evGW0@r2SCAN gives InAlAs₂ (P3m1, No. 156) (-3% biaxial strain in the (11-20) plane) a theoretical E_gap of 1.41 eV.
HSE06+D3 gives Li₄H₁₆PN₃C₄O₁₂ (P1, No. 1) a theoretical E_gap of 7.10 eV.
WC predicts that Ag₂Cu₂O₃ (I4₁/amd, No. 141) (at 3 GPa) has a theoretical E_gap of 0.00 eV. In experiments on Ag2Cu2O3 (I41/amd), the optical gap is 2.2 eV (direct, RF magnetron sputtered film).
HSE06@PBE predicts that In₂AlN₃ (P3m1, No. 156) (+1% uniaxial strain along [0001]) has a theoretical E_gap of 1.24 eV.
HLE17 predicts that In2Fe2STe3 (P3m1) has a theoretical E_gap of 0.00 eV.
HISS+SOC gives Hf₂Ge (I4/mcm, No. 140) a theoretical E_gap of 0.00 eV. Experiment gives it a band gap of 0 eV (metallic, no gap).
rSCAN predicts that Rb3ScF6 (Fm-3m) has a theoretical E_gap of 7.06 eV.
PBEsol+U gives Sr₂CrNbO₆ (Fm-3m, No. 225) (no spin) a theoretical E_gap of 0.00 eV. Experimentally, Sr2CrNbO6 (Fm-3m) has a band gap of 2.36 eV (diffuse reflectance).
LAK gives La₅Ag₄Al (P4/mmm, No. 123) a theoretical E_gap of 0.00 eV.
HSEsol predicts that Sr₃Cu₂Zn₂Sb₄ (P-3m1, No. 164) has a theoretical E_gap of 0.00 eV.
HSE predicts that Pb₃Sn₃S₄Se₂ (P3m1, No. 156) (-3% uniaxial strain along [11-20], other dimensions held) has a theoretical E_gap of 0.24 eV.
HSE gives C₄H₁₄Br₂CoN₂O₆ (P2₁/c, No. 14) a theoretical E_gap of 4.75 eV.